Simulation summary

Task: estimate the DFT-HSE06 result for Ba₃GeSi₂O₉ (C2/c).
Answer: theoretical electronic band gap 5.91 eV

Task: estimate the r²SCAN+D4 result for LuSBr (Pmmn).
Answer: theoretical electronic band gap 3.19 eV

Q: What does DFT-HSE06 give for PdRb₃H₅ (P4/mbm)?
A: The theoretical electronic band gap is 3.80 eV.

Q: What does DFT-HSE06 give for CaSiAsBr3 (P3m1)?
A: The theoretical electronic band gap is 2.48 eV.

Q: What does DFT-r2SCAN give for BiLi₃O₄ (P4₂/mnm)?
A: The theoretical electronic band gap is 1.80 eV.

Q: What does r²SCAN+rVV10 give for NiTl₂SiS₄ (I4/mcm)?
A: The theoretical electronic band gap is 0.36 eV.

Task: estimate the DFT-HSE06 result for Mg₄RbSb₃ (P4/mmm).
Answer: theoretical electronic band gap 1.29 eV

Q: What does DD-r²SCANH with spin-orbit coupling give for BiCa₃Br₃ (Pm3̄m)?
A: The theoretical electronic band gap is 2.55 eV.

Task: estimate the r²SCAN+rVV10 result for LiPb2InSe4 (C2/m).
Answer: theoretical electronic band gap 0.49 eV

Q: What does HSE06+D3 give for Cs₂O (P3̄m1)?
A: The theoretical electronic band gap is 2.36 eV.
In experiments on Cs2O (R-3m), the band gap is 2.1 eV (n-type, approximate).

Q: What does DFT-r2SCAN give for W₄UC₄ (P4/m)?
A: The theoretical electronic band gap is 0.00 eV.

Q: What does DFT-HSE06 give for BaAlBO₃F₂ (P6̄2c)?
A: The theoretical electronic band gap is 8.30 eV.
In the lab, it shows an optical gap of 7.52 eV (UV absorption edge).

Q: What does r²SCAN+rVV10 give for ZnNa₂K₂Sb₂ (R3̄m)?
A: The theoretical electronic band gap is 1.24 eV.

Task: estimate the DFT-r2SCAN result for BeCu (Cmcm).
Answer: theoretical electronic band gap 0.00 eV

Q: What does DFT-HSE06 give for ZnNaP (Pnma)?
A: The theoretical electronic band gap is 1.94 eV.

Q: What does DFT-HSE06 give for BiRbS₂ (R3̄m)?
A: The theoretical electronic band gap is 2.05 eV.
Measurements on it find a band gap of 1.36 eV (300 K, thermal gap).